First-principles data

Calculations on Sr3Ga2O6 (I4/mmm) with Boltzmann equation in the hybrid HSE06 yield a wave-like tunneling fraction of κ_L at 300 K from the Boltzmann transport equation with HSE06 of 10.74 %, a ratio of largest to smallest principal lattice thermal conductivity at 300 K from the phonon Boltzmann equation at the HSE06 level of 1.45, a lowest directional lattice thermal conductivity at 300 K from the Boltzmann transport equation with HSE06 of 3.88 W/m-K, an average phonon linewidth-to-frequency ratio at 300 K from the Boltzmann transport equation with HSE06 of 3.32 %, a mean phonon thermal conductivity at 300 K from Boltzmann transport with the HSE06 hybrid functional of 5.04 W/m-K and a κ_l,avg (HSE06, T = 300 K, grain size 20 nm) of 3.01 W/m-K.

Calculations on Sc2O2S (P6_3/mmc) with Boltzmann equation in the hybrid HSE06 yield a wave-like tunneling fraction of κ_L at 300 K from the Boltzmann transport equation with HSE06 of 1.93 %, a ratio of largest to smallest principal lattice thermal conductivity at 300 K from the phonon Boltzmann equation at the HSE06 level of 1.45, a phonon thermal conductivity κ_ph at 300 K in the direction of poorest heat conduction, calculated with HSE06 of 11.29 W/m-K, an average phonon linewidth-to-frequency ratio at 300 K from the Boltzmann transport equation with HSE06 of 1.09 % and a mean phonon thermal conductivity at 300 K from Boltzmann transport with the HSE06 hybrid functional of 14.69 W/m-K.

With Boltzmann equation in the hybrid HSE06, we obtain for wurtzite-derived Mg2SbN3 a wave-like tunneling fraction of κ_L at 300 K from the Boltzmann transport equation with HSE06 of 0.38 %, a ratio of largest to smallest principal lattice thermal conductivity at 300 K from the phonon Boltzmann equation at the HSE06 level of 1.27, a lowest directional lattice thermal conductivity at 300 K from the Boltzmann transport equation with HSE06 of 38.06 W/m-K, an average phonon linewidth-to-frequency ratio at 300 K from the Boltzmann transport equation with HSE06 of 0.49 % and an orientation-averaged phonon thermal conductivity at 300 K calculated with the HSE06 hybrid functional of 41.7 W/m-K.

Calculations on AgHg2AlTe4 (I-42m) with Boltzmann equation in the hybrid HSE06 yield a wave-like tunneling fraction of κ_L at 300 K from the Boltzmann transport equation with HSE06 of 6.35 %, a κ_L,max/κ_L,min (HSE06, 300 K) of 1.13, a phonon thermal conductivity κ_ph at 300 K in the direction of poorest heat conduction, calculated with HSE06 of 1.09 W/m-K, an average frequency-normalised phonon broadening at 300 K at the HSE06 level of 5.0 % and a mean phonon thermal conductivity at 300 K from Boltzmann transport with the HSE06 hybrid functional of 1.18 W/m-K.

With Boltzmann equation in the hybrid HSE06, we obtain for Rb2CrO3 (C2/c) a wave-like tunneling fraction of κ_L at 300 K from the Boltzmann transport equation with HSE06 of 25.52 % and an average phonon linewidth-to-frequency ratio at 300 K from the Boltzmann transport equation with HSE06 of 5.83 %.

Calculations on GdTa3O9 (P2_1/m) with Boltzmann equation in the hybrid HSE06 yield a wave-like tunneling fraction of κ_L at 300 K from the Boltzmann transport equation with HSE06 of 14.00 % and an average frequency-normalised phonon broadening at 300 K at the HSE06 level of 2.6 %.

With Boltzmann equation in the hybrid HSE06, we obtain for Zn3MoN4 (Pmn21) a wave-like tunneling fraction of κ_L at 300 K from the Boltzmann transport equation with HSE06 of 0.95 %, a ratio of largest to smallest principal lattice thermal conductivity at 300 K from the phonon Boltzmann equation at the HSE06 level of 1.22, a lowest directional lattice thermal conductivity at 300 K from the Boltzmann transport equation with HSE06 of 27.84 W/m-K, an average phonon linewidth-to-frequency ratio at 300 K from the Boltzmann transport equation with HSE06 of 1.31 %, a mean phonon thermal conductivity at 300 K from Boltzmann transport with the HSE06 hybrid functional of 30.36 W/m-K and a κ_l,avg (HSE06, T = 300 K, grain size 50 nm) of 8.2 W/m-K.

With Boltzmann equation in the hybrid HSE06, we obtain for HfSbTe (Immm) a wave-like tunneling fraction of κ_L at 300 K from the Boltzmann transport equation with HSE06 of 0.92 % and an average phonon linewidth-to-frequency ratio at 300 K from the Boltzmann transport equation with HSE06 of 0.37 %.

With Boltzmann equation in the hybrid HSE06, we obtain for BaWN3 (P2_1/c) a wave-like tunneling fraction of κ_L at 300 K from the Boltzmann transport equation with HSE06 of 10.00 %, a ratio of largest to smallest principal lattice thermal conductivity at 300 K from the phonon Boltzmann equation at the HSE06 level of 2.01, a lowest directional lattice thermal conductivity at 300 K from the Boltzmann transport equation with HSE06 of 1.54 W/m-K, an average frequency-normalised phonon broadening at 300 K at the HSE06 level of 2.2 % and an orientation-averaged phonon thermal conductivity at 300 K calculated with the HSE06 hybrid functional of 2.48 W/m-K.

Calculations on LiNi2O4 (Imma) with Boltzmann equation in the hybrid HSE06 yield a wave-like tunneling fraction of κ_L at 300 K from the Boltzmann transport equation with HSE06 of 1.20 % and an average frequency-normalised phonon broadening at 300 K at the HSE06 level of 0.6 %.

With Boltzmann equation in the hybrid HSE06, we obtain for α-BaZn2As2 a wave-like tunneling fraction of κ_L at 300 K from the Boltzmann transport equation with HSE06 of 7.96 %, a ratio of largest to smallest principal lattice thermal conductivity at 300 K from the phonon Boltzmann equation at the HSE06 level of 1.75, a lowest directional lattice thermal conductivity at 300 K from the Boltzmann transport equation with HSE06 of 1.60 W/m-K, an average phonon linewidth-to-frequency ratio at 300 K from the Boltzmann transport equation with HSE06 of 1.97 %, a mean phonon thermal conductivity at 300 K from Boltzmann transport with the HSE06 hybrid functional of 2.06 W/m-K and a κ_l,avg (HSE06, T = 300 K, grain size 50 nm) of 1.3 W/m-K.

Calculations on NaCa3RuO6 (R-3c) with Boltzmann equation in the hybrid HSE06 yield a wave-like tunneling fraction of κ_L at 300 K from the Boltzmann transport equation with HSE06 of 12.40 % and an average frequency-normalised phonon broadening at 300 K at the HSE06 level of 2.3 %.

With Boltzmann equation in the hybrid HSE06, we obtain for SrGe(BO3)2 (R-3) a wave-like tunneling fraction of κ_L at 300 K from the Boltzmann transport equation with HSE06 of 2.48 %, a ratio of largest to smallest principal lattice thermal conductivity at 300 K from the phonon Boltzmann equation at the HSE06 level of 1.73, a lowest directional lattice thermal conductivity at 300 K from the Boltzmann transport equation with HSE06 of 6.43 W/m-K, an average phonon linewidth-to-frequency ratio at 300 K from the Boltzmann transport equation with HSE06 of 1.30 % and an orientation-averaged phonon thermal conductivity at 300 K calculated with the HSE06 hybrid functional of 9.54 W/m-K.

With Boltzmann equation in the hybrid HSE06, we obtain for perovskite CaTiO3 (Pnma) a wave-like tunneling fraction of κ_L at 300 K from the Boltzmann transport equation with HSE06 of 46.00 %, a ratio of largest to smallest principal lattice thermal conductivity at 300 K from the phonon Boltzmann equation at the HSE06 level of 1.11, a lowest directional lattice thermal conductivity at 300 K from the Boltzmann transport equation with HSE06 of 2.89 W/m-K, an average phonon linewidth-to-frequency ratio at 300 K from the Boltzmann transport equation with HSE06 of 7.20 % and an orientation-averaged phonon thermal conductivity at 300 K calculated with the HSE06 hybrid functional of 3.02 W/m-K. When CaTiO3 (Pnma) is measured, the thermal conductivity is 4.7 W/(m K) (298 K).

With Boltzmann equation in the hybrid HSE06, we obtain for scheelite-type BaWO4 (I41/a) a wave-like tunneling fraction of κ_L at 300 K from the Boltzmann transport equation with HSE06 of 9.94 %, a ratio of largest to smallest principal lattice thermal conductivity at 300 K from the phonon Boltzmann equation at the HSE06 level of 1.14, a lowest directional lattice thermal conductivity at 300 K from the Boltzmann transport equation with HSE06 of 1.94 W/m-K, an average frequency-normalised phonon broadening at 300 K at the HSE06 level of 2.7 % and a mean phonon thermal conductivity at 300 K from Boltzmann transport with the HSE06 hybrid functional of 2.12 W/m-K. When BaWO4 (I41/a) is measured, the thermal conductivity is 3 W/(m K) (single crystal, 298 K).

With Boltzmann equation in the hybrid HSE06, we obtain for KAgZrTe3 (P21/m) a wave-like tunneling fraction of κ_L at 300 K from the Boltzmann transport equation with HSE06 of 13.34 %, a ratio of largest to smallest principal lattice thermal conductivity at 300 K from the phonon Boltzmann equation at the HSE06 level of 4.49, a lowest directional lattice thermal conductivity at 300 K from the Boltzmann transport equation with HSE06 of 0.33 W/m-K, an average phonon linewidth-to-frequency ratio at 300 K from the Boltzmann transport equation with HSE06 of 3.93 % and an orientation-averaged phonon thermal conductivity at 300 K calculated with the HSE06 hybrid functional of 0.90 W/m-K.

Calculations on La3NS3 (Pnma) with Boltzmann equation in the hybrid HSE06 yield a wave-like tunneling fraction of κ_L at 300 K from the Boltzmann transport equation with HSE06 of 9.00 %, a ratio of largest to smallest principal lattice thermal conductivity at 300 K from the phonon Boltzmann equation at the HSE06 level of 2.60, a lowest directional lattice thermal conductivity at 300 K from the Boltzmann transport equation with HSE06 of 1.33 W/m-K, an average phonon linewidth-to-frequency ratio at 300 K from the Boltzmann transport equation with HSE06 of 2.00 % and an orientation-averaged phonon thermal conductivity at 300 K calculated with the HSE06 hybrid functional of 2 W/m-K.

Calculations on Y2O2(O2) (C2/m) with Boltzmann equation in the hybrid HSE06 yield a wave-like tunneling fraction of κ_L at 300 K from the Boltzmann transport equation with HSE06 of 1.16 %, a κ_L,max/κ_L,min (HSE06, 300 K) of 1.18, a phonon thermal conductivity κ_ph at 300 K in the direction of poorest heat conduction, calculated with HSE06 of 15.11 W/m-K, an average frequency-normalised phonon broadening at 300 K at the HSE06 level of 1.2 % and a mean phonon thermal conductivity at 300 K from Boltzmann transport with the HSE06 hybrid functional of 16.93 W/m-K.

Calculations on Sr6SnO8 (Fm-3m) with Boltzmann equation in the hybrid HSE06 yield a wave-like tunneling fraction of κ_L at 300 K from the Boltzmann transport equation with HSE06 of 6.92 %, a ratio of largest to smallest principal lattice thermal conductivity at 300 K from the phonon Boltzmann equation at the HSE06 level of 1.00, a lowest directional lattice thermal conductivity at 300 K from the Boltzmann transport equation with HSE06 of 5.04 W/m-K, an average phonon linewidth-to-frequency ratio at 300 K from the Boltzmann transport equation with HSE06 of 2.80 % and an orientation-averaged phonon thermal conductivity at 300 K calculated with the HSE06 hybrid functional of 5.04 W/m-K.

With Boltzmann equation in the hybrid HSE06, we obtain for wollastonite-type CaGeO3 a wave-like tunneling fraction of κ_L at 300 K from the Boltzmann transport equation with HSE06 of 19.66 %, a ratio of largest to smallest principal lattice thermal conductivity at 300 K from the phonon Boltzmann equation at the HSE06 level of 1.34, a lowest directional lattice thermal conductivity at 300 K from the Boltzmann transport equation with HSE06 of 2.33 W/m-K, an average phonon linewidth-to-frequency ratio at 300 K from the Boltzmann transport equation with HSE06 of 3.77 % and an orientation-averaged phonon thermal conductivity at 300 K calculated with the HSE06 hybrid functional of 2.81 W/m-K.

With Boltzmann equation in the hybrid HSE06, we obtain for calcite-type ScBO3 (R-3c) a wave-like tunneling fraction of κ_L at 300 K from the Boltzmann transport equation with HSE06 of 2.17 %, a κ_L,max/κ_L,min (HSE06, 300 K) of 1.06, a phonon thermal conductivity κ_ph at 300 K in the direction of poorest heat conduction, calculated with HSE06 of 17.74 W/m-K, an average frequency-normalised phonon broadening at 300 K at the HSE06 level of 1.1 % and a mean phonon thermal conductivity at 300 K from Boltzmann transport with the HSE06 hybrid functional of 18.42 W/m-K. In the lab, ScBO3 (R-3c) shows a thermal conductivity of 23 W/(m K) (along c, 300 K, absolute steady-state longitudinal heat flow).

Calculations on chalcopyrite LiInTe2 (I-42d) with Boltzmann equation in the hybrid HSE06 yield a wave-like tunneling fraction of κ_L at 300 K from the Boltzmann transport equation with HSE06 of 1.19 %, a ratio of largest to smallest principal lattice thermal conductivity at 300 K from the phonon Boltzmann equation at the HSE06 level of 1.41, a lowest directional lattice thermal conductivity at 300 K from the Boltzmann transport equation with HSE06 of 4.93 W/m-K, an average phonon linewidth-to-frequency ratio at 300 K from the Boltzmann transport equation with HSE06 of 1.22 %, a mean phonon thermal conductivity at 300 K from Boltzmann transport with the HSE06 hybrid functional of 5.60 W/m-K and a κ_l,avg (HSE06, T = 300 K, grain size 20 nm) of 1.17 W/m-K.

Calculations on fergusonite LuNbO4 (C2/c) with Boltzmann equation in the hybrid HSE06 yield a wave-like tunneling fraction of κ_L at 300 K from the Boltzmann transport equation with HSE06 of 9.28 %, a ratio of largest to smallest principal lattice thermal conductivity at 300 K from the phonon Boltzmann equation at the HSE06 level of 1.37, a lowest directional lattice thermal conductivity at 300 K from the Boltzmann transport equation with HSE06 of 3.65 W/m-K, an average frequency-normalised phonon broadening at 300 K at the HSE06 level of 2.6 % and an orientation-averaged phonon thermal conductivity at 300 K calculated with the HSE06 hybrid functional of 4.53 W/m-K.

With Boltzmann equation in the hybrid HSE06, we obtain for Gd2MoO6 (C2/c) a wave-like tunneling fraction of κ_L at 300 K from the Boltzmann transport equation with HSE06 of 23.15 % and an average phonon linewidth-to-frequency ratio at 300 K from the Boltzmann transport equation with HSE06 of 2.66 %.

With Boltzmann equation in the hybrid HSE06, we obtain for BiInTe (Pnma) a wave-like tunneling fraction of κ_L at 300 K from the Boltzmann transport equation with HSE06 of 2.56 %, a ratio of largest to smallest principal lattice thermal conductivity at 300 K from the phonon Boltzmann equation at the HSE06 level of 5.53, a lowest directional lattice thermal conductivity at 300 K from the Boltzmann transport equation with HSE06 of 0.71 W/m-K, an average phonon linewidth-to-frequency ratio at 300 K from the Boltzmann transport equation with HSE06 of 1.07 % and an orientation-averaged phonon thermal conductivity at 300 K calculated with the HSE06 hybrid functional of 2 W/m-K.

Calculations on Mn2TiO6 (P-31m) with Boltzmann equation in the hybrid HSE06 yield a wave-like tunneling fraction of κ_L at 300 K from the Boltzmann transport equation with HSE06 of 5.00 % and an average frequency-normalised phonon broadening at 300 K at the HSE06 level of 1.7 %.

With Boltzmann equation in the hybrid HSE06, we obtain for CuZn2GaTe4 (I-42m) a wave-like tunneling fraction of κ_L at 300 K from the Boltzmann transport equation with HSE06 of 1.27 %, a ratio of largest to smallest principal lattice thermal conductivity at 300 K from the phonon Boltzmann equation at the HSE06 level of 1.04, a lowest directional lattice thermal conductivity at 300 K from the Boltzmann transport equation with HSE06 of 10.51 W/m-K, an average phonon linewidth-to-frequency ratio at 300 K from the Boltzmann transport equation with HSE06 of 1.07 %, a mean phonon thermal conductivity at 300 K from Boltzmann transport with the HSE06 hybrid functional of 10.67 W/m-K and a κ_l,avg (HSE06, T = 300 K, grain size 20 nm) of 2.2 W/m-K.

With Boltzmann equation in the hybrid HSE06, we obtain for Cu2In2Se3S (C2) a wave-like tunneling fraction of κ_L at 300 K from the Boltzmann transport equation with HSE06 of 1.84 %, a ratio of largest to smallest principal lattice thermal conductivity at 300 K from the phonon Boltzmann equation at the HSE06 level of 1.15, a lowest directional lattice thermal conductivity at 300 K from the Boltzmann transport equation with HSE06 of 5.29 W/m-K, an average phonon linewidth-to-frequency ratio at 300 K from the Boltzmann transport equation with HSE06 of 3.06 % and an orientation-averaged phonon thermal conductivity at 300 K calculated with the HSE06 hybrid functional of 5.6 W/m-K.

With Boltzmann equation in the hybrid HSE06, we obtain for Mg2CdZnS4 (I-42m) a wave-like tunneling fraction of κ_L at 300 K from the Boltzmann transport equation with HSE06 of 1.25 %, a ratio of largest to smallest principal lattice thermal conductivity at 300 K from the phonon Boltzmann equation at the HSE06 level of 1.33, a lowest directional lattice thermal conductivity at 300 K from the Boltzmann transport equation with HSE06 of 8.66 W/m-K, an average phonon linewidth-to-frequency ratio at 300 K from the Boltzmann transport equation with HSE06 of 1.12 %, a mean phonon thermal conductivity at 300 K from Boltzmann transport with the HSE06 hybrid functional of 10.58 W/m-K and a κ_l,avg (HSE06, T = 300 K, grain size 20 nm) of 2.62 W/m-K.

Calculations on Cd4OSe3 (P-43m) with Boltzmann equation in the hybrid HSE06 yield a wave-like tunneling fraction of κ_L at 300 K from the Boltzmann transport equation with HSE06 of 3.19 %, a ratio of largest to smallest principal lattice thermal conductivity at 300 K from the phonon Boltzmann equation at the HSE06 level of 1.00, a lowest directional lattice thermal conductivity at 300 K from the Boltzmann transport equation with HSE06 of 3.35 W/m-K, an average phonon linewidth-to-frequency ratio at 300 K from the Boltzmann transport equation with HSE06 of 2.51 %, a mean phonon thermal conductivity at 300 K from Boltzmann transport with the HSE06 hybrid functional of 3.35 W/m-K and a κ_l,avg (HSE06, T = 300 K, grain size 20 nm) of 1.23 W/m-K.

Calculations on VOF2 (Cc) with Boltzmann equation in the hybrid HSE06 yield a wave-like tunneling fraction of κ_L at 300 K from the Boltzmann transport equation with HSE06 of 6.08 % and an average phonon linewidth-to-frequency ratio at 300 K from the Boltzmann transport equation with HSE06 of 2.40 %.

With Boltzmann equation in the hybrid HSE06, we obtain for Sr3MnTi2O9 (P-3m1) a wave-like tunneling fraction of κ_L at 300 K from the Boltzmann transport equation with HSE06 of 17.73 % and an average frequency-normalised phonon broadening at 300 K at the HSE06 level of 3.0 %.